formula; space group; theory; mean atomic volume [Å3/atom]; measured
ThAl3; P63/mmc; r2SCAN meta-GGA; 21.2; -
CsAs₄O₆I; P6/mmm; HSE06+D3; 19.1; -
Zn₄KP₃; R3̄m; r2SCAN+rVV10; 19.6; volume = 20.19 Å³/atom (200 K, diffraction)
B2 rhodium aluminide; Pm3̄m; r2SCAN meta-GGA; 13.2; -
orthorhombic silicon(IV) sulfide; -; r2SCAN meta-GGA; 26.6; volume = 24.65 Å³/atom (diffraction)
Bi4V2O11; Cm; r2SCAN meta-GGA; 14.2; -
Os₂LaP₂; I4/mmm; DFT (PBE); 18.1; -
Ir₂LaCaP; C2; r2SCAN meta-GGA; 20.8; -